Calculated properties

| crystal | symmetry | system | method | remark | result | experimental value |
|---|---|---|---|---|---|---|
| Y₁₁Co₄In₉ | Cmmm | - | GGA-PBE | - | net spin moment 0.00 μB per atom | - |
| CuCrO₂ | C2/m | pressure: 20 GPa | HSE03 | - | maximum spin magnetic moment on a single atom 2.769 Bohr magnetons | CuCrO2 (R-3m): ordered moment 2.8 μB (for Cr, give or take 0.2, the largest moment of an elliptical helix, at 5 K, by neutron diffraction, on a single crystal) |
| wurtzite ZnS | P63mc | +2% biaxial strain in the (0001) plane, other dimensions held | GGA-PBE | - | ⟨dNN⟩ 2.383 Å; shortest Zn nearest-neighbour distance 2.383 Å; longest Zn bond length in the first coordination shell 2.393 Å | - |
| ZrTiSi₂ | Pmn2₁ | biaxially strained by -4.5% in the (001) plane, cell otherwise fixed | GGA-PBE | - | ⟨dNN⟩ 2.461 Å; shortest Si nearest-neighbour distance 2.362 Å; longest Si bond length in the first coordination shell 2.875 Å | - |
| MgCu4Sn | F-43m | -0.75% uniaxial strain along [110] | GGA-PBE | - | average volume per atom 14.8 Å³ per atom | - |
| ZrW₅N₆ | C2/m | - | MACE-MPA-0 (machine-learned potential) | - | average volume per atom 11.0 Å³ per atom | - |
| MgCdSSe | P3m1 | - | MACE-MPA-0 (machine-learned potential) | - | average volume per atom 26.7 Å³ per atom | - |
| Ge₃SSeTe | Cm | - | GGA-PBE | - | a 17.67 Å; lattice constant b 4.010 Å; lattice constant c 4.278 Å; ρ 5.058 g/cc; ⟨dNN⟩ 2.614 Å; angle between the a and c axes of the conventional cell 98.60 degrees | - |
| HfO₂ | - | two-dimensional crystal | GGA-PBE | doubtful | calculated minimum vertical band gap 3.519 eV | - |
| MnTiO₃ | R3c | -3% (0001) biaxial strain | r²SCAN | - | a 5.019 Å; lattice constant c 14.22 Å; ρ 4.841 g/cc; ⟨dNN⟩ 1.897 Å; shortest Ti nearest-neighbour distance 1.860 Å; longest Ti bond length in the first coordination shell 1.860 Å | unstrained MnTiO3 (LiNbO3 structure (MnTiO3-II), R3c): density 4.68 g/cm³; unstrained MnTiO3 (R3c): a = 5.205, c = 13.7 Å |
| HfSi₂N₄ | R3m | - | GFN1-xTB (tight binding) | - | calculated bandgap energy 1.41 eV | - |
| spinel Co₂TiO₄ | Fd3̄m | pressure: 10 GPa | GGA-PBEsol | - | net spin moment 0.86 μB per atom | - |
| Cu7Ga | P2/m | - | GGA-PBEsol | - | calculated bandgap energy 0.00 eV | - |
| InBAl₂As₄ | Pm | - | PET-MAD-S 1.6 (machine-learned potential) | - | G_VRH 45.12 GPa; E_Hill 112.3 GPa | - |
| SnSiO₄ | Cmmm | -0.5% (001) biaxial strain | PET-MAD-S 1.6 (machine-learned potential) | - | lowest q = 0 optical phonon frequency ν_opt (minus sign if imaginary) 151.1 cm⁻¹ | - |
| HfZr₂TiSi₄ | Pm | - | GGA-PBE | - | formation energy from the elements -0.85 eV atom⁻¹ | - |
| Hg3Zn | Pm-3m | - | GGA-PBEsol | - | formation energy from the elements 0.09 eV atom⁻¹ | - |
| MoAsI | R3m | - | PBE+D3(BJ) | - | density of states within about 0.2 eV of the Fermi energy 0.240 states/eV per atom; Fermi-surface average of vF 3.524 10⁵ m/s | - |
| B2 CaPd | - | - | SCAN | - | calculated bandgap energy 0.00 eV | - |
| Hf₂SnSiO₈ | I4̄m2 | +2% (100) biaxial strain | GGA-PBE | - | ΔE vs. the undeformed cell 8.147 meV atom⁻¹; avg. in-plane stress (+ = tension) 5.857 GPa | - |
| Ba₃LaBi₂ | Immm | - | MACE-MPA-0 (machine-learned potential) | - | formation energy from the elements -0.74 eV atom⁻¹ | - |
| Cu₄VO₄ | I4̄ | - | GGA-PBE | doubtful: it includes the strain energy of another functional's geometry | formation energy from the elements -0.99 eV atom⁻¹ | - |
| NbW | Cmmm | - | MACE-MPA-0 (machine-learned potential) | - | G_VRH 92.75 GPa; E_Hill 250.6 GPa | - |
| La2Si2O7 | Fd-3m | - | HSE | - | calculated bandgap energy 5.48 eV | - |